trigonal BaMnWO₆ in P312, trigonal, under uniaxial strain of -1% in the [112̄0] direction
functional: hybrid DFT (HSE06)
remark: without LO-TO splitting
highest phonon wavenumber at q = 0 (without LO–TO splitting): 824 cm^-1

trigonal tantalum dioxide (TaO₂) in P3̄m1, trigonal
functional: r2SCAN+D3(BJ)
remark: without LO-TO splitting
highest phonon wavenumber at q = 0 (without LO–TO splitting): 598 cm^-1

Ba2LaFeO6 in Fm-3m
functional: hybrid DFT (HSE06)
remark: not the ground state; without LO-TO splitting
highest phonon wavenumber at q = 0 (without LO–TO splitting): 702 cm^-1

CaMg3H4As4 in P2
functional: DFT (r2SCAN)
remark: doubtful: it relaxed to a cell whose proportions differ from the given one's by over 8%; without LO-TO splitting
highest phonon wavenumber at q = 0 (without LO–TO splitting): 2139 cm^-1

tetragonal Ni₂AuCu in P4/mmm, tetragonal
functional: PET-OMat-S (machine-learned potential)
remark: without LO-TO splitting
highest phonon wavenumber at q = 0 (without LO–TO splitting): 240 cm^-1

MoV2S6 in R-3
functional: rVV10
remark: without LO-TO splitting
highest phonon wavenumber at q = 0 (without LO–TO splitting): 414 cm^-1

rhombohedral ordered Sn₁.₅GeSi₀.₅N₄ in R3m, rhombohedral, pressure: 3 GPa
functional: DFT (r2SCAN)
remark: without LO-TO splitting
highest phonon wavenumber at q = 0 (without LO–TO splitting): 820 cm^-1

Al3As2Sb in Imm2, +3% biaxial strain in the (010) plane
functional: DFT (r2SCAN)
remark: without LO-TO splitting
highest phonon wavenumber at q = 0 (without LO–TO splitting): 340 cm^-1

monoclinic IrAg₂Co₃ in P2/m, monoclinic
functional: SevenNet-l3i5 (machine-learned potential)
remark: without LO-TO splitting
highest phonon wavenumber at q = 0 (without LO–TO splitting): 255 cm^-1

rhombohedral ordered Mg₀.₂Zn₀.₈Se₀.₆Te₀.₄ in R3m, rhombohedral, biaxial ε∥ = -2%, (0001) plane
functional: hybrid DFT (HSE06)
remark: without LO-TO splitting
highest phonon wavenumber at q = 0 (without LO–TO splitting): 322 cm^-1

monoclinic YBiO₄ in C2/c, monoclinic
functional: DFT (r2SCAN)
remark: without LO-TO splitting
highest phonon wavenumber at q = 0 (without LO–TO splitting): 641 cm^-1

V3N in P6322
functional: PET-OMat-S (machine-learned potential)
remark: without LO-TO splitting
highest phonon wavenumber at q = 0 (without LO–TO splitting): 666 cm^-1

NiAs-type AlAs in P63/mmc, +2.4% biaxial strain in the (0001) plane
functional: GFN1-xTB (tight binding)
remark: doubtful: it relaxed to a cell whose proportions differ from the given one's by over 8%; without LO-TO splitting
highest phonon wavenumber at q = 0 (without LO–TO splitting): 272 cm^-1
measured: unstrained AlAs (zinc blende, F-43m): highest zone-centre phonon = 363 cm⁻¹ (Raman)

CuCdGaS3 in Cm
functional: SevenNet-l3i5 (machine-learned potential)
remark: without LO-TO splitting
highest phonon wavenumber at q = 0 (without LO–TO splitting): 340 cm^-1

orthorhombic SrGa₂Se₂Te₂ in Cccm, orthorhombic
functional: HISS
remark: without LO-TO splitting
highest phonon wavenumber at q = 0 (without LO–TO splitting): 279 cm^-1

orthorhombic YInS₃ in Cmc2₁, orthorhombic
functional: r2SCAN+D3(BJ)
remark: without LO-TO splitting
highest phonon wavenumber at q = 0 (without LO–TO splitting): 363 cm^-1

GeS2 in Ibam
functional: r2SCAN+D3(BJ)
remark: without LO-TO splitting
highest phonon wavenumber at q = 0 (without LO–TO splitting): 457 cm^-1

monoclinic CsKAuP in P2₁/m, monoclinic, pressure: 1 GPa
functional: DFT (PBEsol)
remark: without LO-TO splitting
highest phonon wavenumber at q = 0 (without LO–TO splitting): 319 cm^-1

MnCo4Ga3 in R-3m, -3.6% biaxial strain in the (0001) plane, other dimensions held
functional: DFT (PBEsol)
remark: without LO-TO splitting
highest phonon wavenumber at q = 0 (without LO–TO splitting): 319 cm^-1

tetragonal MgCuIn in I4mm, tetragonal
functional: DFT (PBEsol)
remark: without LO-TO splitting
highest phonon wavenumber at q = 0 (without LO–TO splitting): 286 cm^-1

orthorhombic ordered Mg₀.₂₅Hg₀.₇₅S₀.₅Te₀.₅ in Amm2, orthorhombic
functional: PET-OMAD-S (machine-learned potential)
remark: without LO-TO splitting
highest phonon wavenumber at q = 0 (without LO–TO splitting): 304 cm^-1

rhombohedral ordered Ga₀.₂₅Al₀.₇₅P₀.₅As₀.₅ in R3m, rhombohedral, same cell size and shape as GaAl₃P₂Sb₂
functional: DFT (r2SCAN)
remark: without LO-TO splitting
highest phonon wavenumber at q = 0 (without LO–TO splitting): 389 cm^-1

orthorhombic Al₄NP₃ in Amm2, orthorhombic, pressure: 4 GPa
functional: DFT (PBEsol)
remark: without LO-TO splitting
highest phonon wavenumber at q = 0 (without LO–TO splitting): 584 cm^-1

orthorhombic In₂Al₂NP₃ in Pmm2, orthorhombic, +3% uniaxial deformation along [010], cell otherwise fixed
functional: DFT (PBEsol)
remark: without LO-TO splitting
highest phonon wavenumber at q = 0 (without LO–TO splitting): 615 cm^-1